Computed values

[SCAN] IrSbTe in Pca21, orthorhombic: computed band gap Eg = 0.58 eV
[DFT-LDA] SnCs2Br6 in Fm-3m, cubic, on the lattice of Cs2SnI6: bulk modulus = 2 GPa
[PET-OMat-S (machine-learned potential)] Hf2SnSrO6 in P4/mmm, tetragonal, at 2 GPa: mean atomic volume = 14.0 Å³ per atom
[GGA-PBE] ordered In0.5GaAl0.5O3 in R3, rhombohedral, +1.5% biaxial strain in the (0001) plane: mean atomic volume = 10.6 Å³ per atom
[GGA-PBE] CuCo5 in P-3m1, trigonal: mean atomic volume = 11.1 Å³ per atom
[MACE-MPA-0 (machine-learned potential)] B2 IrAl in Pm-3m, -3% uniaxial strain along [111]: strain energy Es = 15.09 meV atom⁻¹, uniaxial stress (+ tensile, − compressive) = -12.44 GPa
[GGA-PBEsol] CsCl-type AlRu: lattice parameter a = 2.976 Å, ρ = 8.064 g/cm³, mean NN distance = 2.578 Å, shortest Ru nearest-neighbour distance = 2.578 Å, d_max from Ru to its first coordination shell = 2.578 Å; vs measured: a = 2.992 Å (quoted from Fleischer et al.), density 7.87 g/cm³ (CsCl type (B2), theoretical density)
[PET-OMat-S (machine-learned potential)] AlMn in P4/mmm, tetragonal: mean atomic volume = 13.3 Å³ per atom
[AM05] ordered Zr0.125Ti0.875N in P2/m, monoclinic, +3.6% uniaxial strain along [001], other dimensions held: near-Fermi-level density of states (DOS, window half-width ≈ 0.4 eV) = 0.410 states/eV per atom
[PET-OMAD-S (machine-learned potential)] SnPbCs2I6 in P4/m, tetragonal: C44 = 4.61 GPa
[GGA-PBEsol] Cr3Na3GeO8 in P2/m, monoclinic: magnetization M = 0.20 μB per atom
[PBE+D3(BJ)] VAsCl in Amm2, orthorhombic, -3% biaxial strain in the (100) plane: mean atomic volume = 16.9 Å³ per atom
[HSE06 hybrid DFT] KNbO3 in P4mm: computed band gap Eg = 2.90 eV
[DFT-LDA] Fe2BiScO6 in R3, rhombohedral, no spin: near-Fermi-level density of states (DOS, window half-width ≈ 0.2 eV) = 0.852 states/eV per atom
[r2SCAN meta-GGA] Cd5ZnSe6 in C2/m: ρ = 6.696 g/cm³, mean NN distance = 2.683 Å, lattice parameter a = 20.82 Å, b-axis length = 4.007 Å, c-axis length = 6.935 Å, β angle of the conventional unit cell = 109.2 degrees
[MEAM (force field)] CoFeMn2 in Pmm2, orthorhombic: GH = 50.38 GPa, Young's modulus E in the Hill approximation = 137.5 GPa, Poisson's ratio (Hill) = 0.364, vL (polycrystal) = 5.458 km s⁻¹, shear sound speed (polycrystalline) = 2.521 km s⁻¹, elastic-constant Debye temperature TD = 371.7 K
[PBE0@PBE] ordered Ge0.5Si0.5O2 in Cmmm, orthorhombic, +3% biaxial strain in the (001) plane: computed band gap Eg = 5.43 eV
[GGA-PBEsol] WC-type VN in P-6m2, hexagonal (remark: doubtful): near-Fermi-level density of states (DOS, window half-width ≈ 0.2 eV) = 0.152 states/eV per atom
[GGA-PBE] ordered Sr0.5Ca0.5HfO3 in P4/mmm, tetragonal: mean atomic volume = 14.0 Å³ per atom
[SevenNet-l3i5 (machine-learned potential)] InAlO3 in Cm, -1.5% uniaxial strain along [001]: mean atomic volume = 11.8 Å³ per atom
[GGA-PBEsol] CuCsCl3 in C2221, orthorhombic, +1% biaxial strain in the (001) plane: d_max from Cl to its first coordination shell = 2.345 Å, relative change in the (001) interplanar spacing = -0.425 %
[PET-OMat-S (machine-learned potential)] Al2CuRh in Fm-3m, cubic: vL (polycrystal) = 5.682 km s⁻¹, shear sound speed (polycrystalline) = 2.739 km s⁻¹, elastic-constant Debye temperature TD = 385.4 K
[r2SCAN meta-GGA] TiYO3 in Pm-3m, cubic: near-Fermi-level density of states (DOS, window half-width ≈ 0.2 eV) = 0.392 states/eV per atom
[GGA-PBE] Co3NiLi2O8 in R3m, rhombohedral, at 3 GPa: mean atomic volume = 9.2 Å³ per atom
[HSE06 hybrid DFT] Pb4SSeTe2 in P2/m: computed band gap Eg = 1.03 eV
[GGA-PBE] PtNi in P2, monoclinic, +0.8% uniaxial strain along [001]: magnetization M = 0.51 μB per atom; vs measured: unstrained PtNi (disordered, Fm-3m): saturation moment per atom 0.25 μB (disordered, vibrating sample magnetometer)
[DFT-LDA] face-centered cubic Au: bulk modulus = 195 GPa; vs measured: bulk modulus 171 GPa (isothermal)
[r2SCAN meta-GGA] cubic TiBaO3 in Pm-3m, cubic (remark: doubtful): harmonic mean of the directional hole effective masses = 1.194 m0
[PET-OMAD-S (machine-learned potential)] LiRhPtBi in F-43m: mean atomic volume = 16.1 Å³ per atom
[MACE-MPA-0 (machine-learned potential)] Ni3Co4Mn in P-4m2, tetragonal: frequency of the lowest Γ-point optical mode (negative values denote imaginary frequencies) = 138.6 cm⁻¹
[GW (G0W0 from PBE)] 2H-PbI2: computed direct band gap = 3.065 eV; vs measured: band gap 2.32 eV (298 K, direct)
[DFT-LDA] CuPt in P4mm, tetragonal, -3% uniaxial strain along [100] (remark: doubtful): strain energy Es = 7.912 meV atom⁻¹